First-principles data

cubic magnesium germanide
functional: PET-MAD-S 1.6+D3(BJ) (machine-learned potential)
longitudinal wave speed cL in a polycrystal: 6.178 km s⁻¹
polycrystalline transverse sound velocity: 3.882 km s⁻¹
Debye temperature ΘD from the average sound velocity: 460.5 K
experiment: Debye temperature 488 K

P6Ta5 [P6_3/mcm], uniaxial [11-20] strain of +2%
functional: GGA-PBE
D(E) averaged from about 0.4 eV below to about 0.4 eV above EF: 0.421 states/eV per atom
strain energy per atom: 3.717 meV/atom
uniaxial stress σ (positive in tension): 3.676 GPa

ordered Zr0.5Ti0.5NbSi2 [Pmm2], pressure: 10 GPa
functional: GGA-PBE
lattice constant a: 3.595 angstrom
b: 7.535 angstrom
c-axis lattice parameter: 4.474 angstrom
D_calc: 5.990 g/cc
avg. NN distance rNN: 2.596 angstrom
minimum first-shell distance around Si: 2.576 angstrom

MgZnO2 [Cm]
functional: HSE06@PBE
calculated lowest direct bandgap: 3.728 eV
experiment: MgZnO2 (alloy, P63mc): band gap 4.5 eV (film)

H2KO3PS [Cm], (100) in-plane biaxial strain of +3%
functional: rSCAN
effective mass of electrons: 0.46 mₑ

InGaNSb [R3m], +2% biaxial strain in the (0001) plane, other dimensions held
functional: GGA-PBEsol
D(E) averaged from about 0.2 eV below to about 0.2 eV above EF: 0.199 states/eV per atom
mean in-plane normal stress in the tension-positive convention: 3.012 GPa

NiPt2Si4Ti [Pm], uniaxial [010] strain of +1%
functional: LDA
calculated band gap: 0.00 eV

MoSSe3Ta [P3m1]
functional: rev-vdW-DF2
D(E) averaged from about 0.2 eV below to about 0.2 eV above EF: 0.442 states/eV per atom

zinc-blende indium phosphide [F-43m], (001) in-plane biaxial strain of +1%
functional: PET-OMAD-S+D3(BJ) (machine-learned potential)
strain energy per atom: 1.242 meV/atom
mean in-plane normal stress in the tension-positive convention: 0.819 GPa

BrCa2ClH2 [P4mm]
functional: PBE+D3(BJ)
wavenumber of the lowest-lying optical phonon at the Brillouin zone centre (negative if imaginary): 108.9 cm-1
relative permittivity εr (electronic contribution, averaged over directions): 3.986

ordered Ga1.5Al1.5PN2 [Cm]
functional: PET-OMat-S (machine-learned potential)
Hill-averaged shear modulus GH: 82.32 GPa
modulus of elasticity (Hill average): 204.7 GPa
Hill-averaged Poisson ratio: 0.243
Vickers hardness HV from an empirical formula: 12.43 GPa
longitudinal wave speed cL in a polycrystal: 7.694 km s⁻¹
polycrystalline transverse sound velocity: 4.481 km s⁻¹

As6BInSc4 [P3m1]
functional: PET-OMat-S (machine-learned potential)
ΔEf: -0.46 eV atom⁻¹

Cr2SbTe [P-6m2]
functional: r²SCAN
net spin moment: 1.70 μB/atom

Cd4ZnS2Te3 [R3m]
functional: Stillinger-Weber (force field)
V/N: 29.0 Å³ per atom

La2ScAl3O9 [Cmmm]
functional: GGA-PBEsol
reciprocal of the direction-averaged inverse hole effective mass: 0.850 mₑ

Ag5CuSn2 [P2_1/m], uniaxial [001] strain of -1.2%
functional: GGA-PBEsol
longest Ag bond length in the first coordination shell: 3.023 angstrom
mean ε_trans: 0.442 %

ordered Ge0.75Sn0.25 [P-3m1]
functional: GGA-PBEsol
V/N: 25.7 Å³ per atom

Ge2IrTi [Pmn2_1]
functional: PET-OMat-S (machine-learned potential)
remark: without LO-TO splitting
top zone-centre optical mode: 292 cm-1

rutile germanium dioxide [P4_2/mnm], uniaxial [001] strain of +1.5%
functional: GW (G₀W₀@PBEsol)
calculated lowest direct bandgap: 3.462 eV
experiment: unstrained GeO2 (rutile, P42/mnm): band gap 4.68 eV (10 K, optical absorption)

Zr4CN3 [Cmmm]
functional: LDA
D(E) averaged from about 0.2 eV below to about 0.2 eV above EF: 0.270 states/eV per atom

AlB7N8 [Imm2], pressure: 1.5 GPa
functional: PBE+D3(BJ)
lattice constant a: 2.573 angstrom
b: 24.96 angstrom
c-axis lattice parameter: 4.525 angstrom
D_calc: 2.453 g/cc
avg. NN distance rNN: 1.475 angstrom
minimum first-shell distance around B: 1.329 angstrom

MoTeSe, sheet
functional: r2SCAN+rVV10
remark: doubtful: it includes the strain energy of another functional's geometry
ΔEf: -0.44 eV atom⁻¹

N2NbTi [C2/m]
functional: MACE-MPA-0 (machine-learned potential)
V/N: 10.2 Å³ per atom

Ba3Nb2O9Zr [Cmmm]
functional: SevenNet-0 (machine-learned potential)
wavenumber of the lowest-lying optical phonon at the Brillouin zone centre (negative if imaginary): 71.29 cm-1